DFT results

NbW2C3 (space group P-62m), at 10 GPa by DFT (PBEsol) => volume 10.3 Å³/atom
Co$_{3}$Lu$_{3}$Sb$_{4}$ (space group I-43d) by DFT (PBE) => calculated gap between filled and empty bands at the mesh's k-points, which can be wider than the band gap (0 if under 0.1 eV) 0.00 eV
2H-CuAlO2 (space group P63/mmc), -1.2% biaxial strain in the (0001) plane by HSE06+D3(BJ) => calculated band gap 3.35 eV
vanadium diselenide, two-dimensional structure, same cell size and shape as VS$_{2}$ by DFT (PBE) (remark: without LO-TO splitting) => highest zone-center phonon frequency 385 cm-1
TiZrSr$_{2}$O$_{6}$ (space group I4/m), ε$_{biax}$ = +0.75% in the (001) plane by rigid-ion Morse (force field) => volume 13.2 Å³/atom
Ru$_{11}$W (space group R32) by DFT (PBE) => volume 13.9 Å³/atom
boron arsenide (space group P-6m2) by GFN1-xTB (tight binding) => bulk modulus 73 GPa; vs expt.: BAs (cubic, F-43m): bulk modulus 148 GPa
NaCdSb (space group Pnma) by MACE-MPA-0 (machine-learned potential) (remark: without LO-TO splitting) => highest zone-center phonon frequency 137 cm-1
W3MoO12 (space group P4mm), at 16 GPa by DFT (PBEsol) (remark: doubtful) => hole mass (harmonic mean over directions) 1.575 m_e
Zr3VN4 (space group Pm-3m), +1% biaxial strain in the (001) plane by DFT (PBEsol) => net magnetic moment 0.00 μB/atom
Hg$_{4}$SeTe$_{2}$S (space group Pm), ordering with Pm symmetry, 62% of pairs unlike by PET-OMAD-S+D3(BJ) (machine-learned potential) => volume 28.9 Å³/atom
vanadium dioxide(R) by DFT (PBE) => lattice constant a 4.586 Å, lattice constant c 2.840 Å, density 4.612 g/cm³, mean distance to the nearest neighbour 1.923 Å, shortest distance from O to its first shell of neighbours 1.923 Å, longest distance from O to its first shell of neighbours 1.946 Å; vs expt.: a = 4.556, c = 2.86 Å (rutile, high-temperature form), density 4.65 g/cm³ (C4 (rutile type))
NbTaN$_{2}$ (space group P-6m2), uniaxially strained by +2% along [0001] by optB88-vdW => calculated band gap 0.00 eV
LaAgSTe (space group P21/c) by DFT-LDA => volume 24.0 Å³/atom
SiSb$_{2}$ (space group Pa-3) by PBE+D3 => volume 25.2 Å³/atom
zircon-type lutetium phosphate, at 5 GPa by PBE0@PBE => calculated smallest direct gap 9.040 eV; vs expt.: LuPO4 (I41/amd) at ambient pressure: band gap 8.3 eV
anatase titanium dioxide (space group I4$_{1}$/amd) by DFT (PBEsol) => shear modulus (Hill average) 57.89 GPa, Young's modulus (Hill average) 157.8 GPa, energy relative to the C2/c structure -124.2 meV/atom, Poisson's ratio (Hill average) 0.363, longitudinal speed of sound in a polycrystal 8.293 km/s; vs expt.: TiO2 (P42/mnm): longitudinal speed of sound 9.26 km/s (Voigt-Reuss-Hill average of measured elastic constants); TiO2 (phase not stated): shear modulus 112 GPa, Young's modulus 283 GPa (298 K, isotropic average from single-crystal elastic constants), Poisson's ratio 0.28 (polycrystal, 298 K)
monoclinic strontium carbide, uniaxially strained by -2% along [001] by DFT-LDA => hole mass (harmonic mean over directions) 3.217 m_e
10H-silicon carbide (space group P3m1), at 10 GPa by r2SCAN meta-GGA => lattice constant a 3.036 Å, lattice constant c 24.83 Å, density 3.358 g/cm³, mean distance to the nearest neighbour 1.859 Å, shortest distance from Si to its first shell of neighbours 1.858 Å, longest distance from Si to its first shell of neighbours 1.868 Å; vs expt.: SiC (10H, P3m1) at ambient pressure: a = 3.08, c = 25.18 Å; SiC (hexagonal, P63mc) at ambient pressure: density 3.21 g/cm³ (293 K)
Co$_{3}$RhFe$_{4}$ (space group P4/mmm), at 3 GPa by MACE-MPA-0 (machine-learned potential) => volume 12.0 Å³/atom
GeSi3 (space group P3m1) by DFT (PBE) => lattice constant a 3.895 Å, lattice constant c 6.434 Å, density 3.082 g/cm³, mean distance to the nearest neighbour 2.385 Å
ZrHfSr$_{2}$O$_{6}$ (space group P4/mbm) by MACE-MPA-0 (machine-learned potential) => volume 14.2 Å³/atom
ZnPbSSe (space group P3m1) by PET-MAD-S 1.6 (machine-learned potential) (remark: without LO-TO splitting) => highest zone-center phonon frequency 297 cm-1
magnesium titanate (space group P4mm), at 5 GPa by GW (G0W0@PBE) => calculated band gap 4.14 eV; vs expt.: MgTiO3 (R-3) at ambient pressure: band gap 3.7 eV (298 K)